Simulation summary

[rigid-ion Morse (force field)] monoclinic Zn₂MgO₃ [Cm, No. 8], +2.4% strain along [100], no Poisson relaxation: energy relative to the unstrained cell = 3.614 meV/atom, uniaxial stress, positive in tension = 4.055 GPa
[r2SCAN+rVV10] FeNbSe4 [P2/m], at 3 GPa: net moment = 0.27 μB per atom
[PBE+D3] alpha-quartz SiO₂: volume = 12.3 Å³ per atom [observed: volume 12.56 Å³/atom (diffraction)]
[DFT-PBE] Sn5SSeTe3 [I4mm], +2% biaxial strain in the (110) plane: volume = 32.0 Å³ per atom
[DFT-PBE] trigonal WNbCN [P3m1, No. 156]: density of states within about 0.2 eV of the Fermi level = 0.137 states/eV per atom
[DFT (LDA)] Ge4SSeTe2 [Pm], +1.12% shear strain between [100] and [010] (remark: doubtful: the gap is so narrow that the bands may be inverted): hole mass (harmonic mean over directions) = 0.190 m_e
[DFT-PBEsol] tetragonal CuNiCo [I4mm, No. 107], (100) in-plane biaxial strain of -1%: volume = 10.6 Å³ per atom
[DFT-PBEsol] cubic Sc₂MgS₄ [Fd-3m, No. 227]: lattice constant a = 10.58 Å, density = 2.717 g/cm³, mean distance to the nearest neighbour = 2.474 Å [observed: a = 10.63 Å (spinel)]